1. TaIr2Ga2 (I4/mmm, #139): DFT (r2SCAN) B0 181 GPa
2. NiPd4Pt8Al (R-3m): DFT (r2SCAN) B0 229 GPa
3. Ag3NbS4 (Pmn2_1, #31): DFT (r2SCAN) B0 53 GPa
4. brannerite-type ZnV2O6 (C2/m): DFT (r2SCAN) B0 61 GPa [measured: bulk modulus = 129 GPa (monoclinic ambient phase, 300 K, high-pressure synchrotron powder XRD)]
5. Ti35N36 (P3m1, #156): DFT (r2SCAN) B0 294 GPa
6. Ni3Be2 (P4/mmm, #123): DFT-PBEsol B0 206 GPa
7. HoCu4Al (Cmmm, #65): DFT (r2SCAN) B0 121 GPa
8. RhIn2 (Fddd): DFT (r2SCAN) B0 106 GPa
9. Sc3ON2 (Immm, #71): DFT (r2SCAN) B0 206 GPa
10. Mn2CoBe3 (P63/mmc): DFT (r2SCAN) B0 124 GPa
11. Y2C (R-3m): DFT-PBEsol B0 63 GPa
12. MnAlReO7 (P-3, #147): r2SCAN+U+rVV10 B0 74 GPa
13. Ba31O30(OH)Cl (I4mm, #107): DFT (r2SCAN) B0 68 GPa
14. PbGd15O24 (R-3, #148): DFT (r2SCAN) B0 139 GPa
15. CuPd6PtS8 (P-4, #81): DFT (r2SCAN) B0 122 GPa
16. SrTiN2 (P4/nmm): DFT (r2SCAN) B0 131 GPa